Simulation summary

Q: What does DFT-PBE give for γ-TiCu (-1% uniaxial strain along [001])?
A: The N(E) within ~0.2 eV of E$_{F}$ is 0.610 states/eV per atom, the average band velocity magnitude at E$_{F}$ is 3.624 10⁵ m/s, the strain-induced change in total energy is 0.597 meV atom⁻¹ and the uniaxial stress σ (positive in tension) is -1.149 GPa.

Task: estimate the DFT-PBE result for delta-molybdenum mononitride (P6$_{3}$mc) (+1.5% biaxial strain in the (0001) plane, other dimensions held).
Answer: N(E) within ~0.4 eV of E$_{F}$ 0.402 states/eV per atom, strain-induced change in total energy 9.324 meV atom⁻¹ and average in-plane stress (tensile positive) 9.987 GPa

Task: estimate the DFT-PBE result for V2O3 (R-3m).
Answer: average volume per atom 19.1 Å³ per atom
Experimentally, V2O3 (R-3c) has a volume of 9.88 Å³/atom (diffraction).

Task: estimate the DFT-PBEsol result for a sheet of WMoO$_{6}$ (tungsten molybdenum oxide) (+0.8% biaxial strain in its plane).
Answer: strain-induced change in total energy 1.815 meV atom⁻¹ and avg. in-plane σ$_{2D}$ (tension > 0) 2.418 N/m

Task: estimate the DFT-PBEsol result for α-silicon nitride (-0.8% uniaxial strain along [0001]).
Answer: average volume per atom 10.5 Å³ per atom
Experimentally, unstrained Si3N4 (P31c) has a volume of 10.49 Å³/atom (diffraction).

Q: What does MACE-MPA-0 (machine-learned potential) give for CoNi$_{3}$ intermetallic (I4/mmm) (+2% uniaxial strain along [001])?
A: The average volume per atom is 11.0 Å³ per atom.

Task: estimate the DFT-PBE result for PZT 50/50 (Pmm2) (+2.4% biaxial strain in the (010) plane, other dimensions held) (remark: doubtful).
Answer: reciprocal of the direction-averaged inverse hole effective mass 0.633 m₀

Task: estimate the DFT-PBE result for MnFe$_{3}$ intermetallic (C2/m) (+1.5% uniaxial strain along [001]).
Answer: N(E) within ~0.4 eV of E$_{F}$ 1.170 states/eV per atom, highest spin magnetic moment among all atomic sites 1.916 Bohr magnetons, strain-induced change in total energy 3.261 meV atom⁻¹ and uniaxial stress σ (positive in tension) 6.349 GPa

Q: What does DFT-PBEsol give for Ca$_{3}$Sr intermetallic (P6$_{3}$/mmc) (on the lattice of Ba3Sr)?
A: The mean nearest-neighbour (NN) spacing is 4.227 angstrom and the average Ca-site bond length (12 nearest neighbors) is 4.316 angstrom.

Q: What does DFT-PBEsol give for MnTe (Cmcm) (remark: doubtful)?
A: The average volume per atom is 21.7 Å³ per atom.
In experiments on MnTe (P63/mmc), the volume is 26.62 Å³/atom (diffraction).

Q: What does DFT-r2SCAN give for S₄VW (#187)?
A: The N(E) within ~0.2 eV of E$_{F}$ is 0.141 states/eV per atom, the spin polarisation in the vicinity of the Fermi level is -58.13 % and the highest spin magnetic moment among all atomic sites is 0.850 Bohr magnetons.

Task: estimate the DFT-PBE result for NaMgSb (sodium magnesium antimonide) (P4/nmm) (-3.6% biaxial strain in the (001) plane) (remark: doubtful).
Answer: orientationally averaged electronic relative permittivity ε$_{r}$,∞ 9.530 and n$_{avg}$ (long-wavelength limit, mean over directions) 3.087